Computed values

With HSE06@PBE, we obtain for InAlSb2 in R3m a computed band gap of 1.26 eV.

Calculations on the (010) face of tantalum pentoxide in Cmmm (thickness t = 19.5 Å) with PBE0@PBE yield a computed band gap of 3.50 eV. Experiment gives bulk Ta2O5 (Amm2) a band gap of 4.0 eV (powder, diffuse reflectance).

With r²SCAN+rVV10, we obtain for an ultrathin sheet of Ga3Te2Se in Cm (1-layer) a computed band gap of 1.88 eV. As measured, Ga3Te2Se (alloy, C2/m) has a band gap of 1.78 eV (nanostructure, room-temperature photoluminescence).

With GGA-PBEsol, we obtain for ordered CuAl0.5In0.5SnO4 in C2/m a computed band gap of 0.00 eV.

With DFT-LDA, we obtain for CoAl6 in Immm a computed band gap of 0.00 eV.

With HSE06@PBE, we obtain for CsGaS2-mC16 a computed band gap of 4.25 eV.

Calculations on the (010) face of ordered Hf0.5Ti0.5N in Pmmn (thickness t = 4.4 Å) with r²SCAN+rVV10 yield a computed band gap of 0.00 eV.

Calculations on the (010) face of ordered AlP0.25As0.75 in Cm (thickness t = 6.0 Å) with HSE06@PBE yield a computed band gap of 1.01 eV.